Calculated properties

NaSr3BiO6 [R-3c], +1.2% uniaxial strain along [1-100] by PBE => average transverse strain -0.315 %
NaAlSi [P4/nmm] by PBEsol => crystallographic density Dx 2.102 g/cm^3, mean NN distance 2.747 Å, cell parameter a 4.109 Å, lattice parameter c 7.306 Å, ⟨d⟩ from the Si site to its 4 NNs 2.564 Å; vs expt.: a = 4.122, c = 7.363 Å (anti-PbFCl type, tetragonal, XRD)
Al3InN4 [Pm-3m] by PBEsol => crystallographic density Dx 5.439 g/cm^3, mean NN distance 2.126 Å, cell parameter a 4.252 Å, ⟨d⟩ from the N site to its 6 NNs 2.126 Å
cubic BaF2 by PBE (remark: doubtful) => volume 20 Å3/atom; vs expt.: volume 19.86 Å³/atom (diffraction)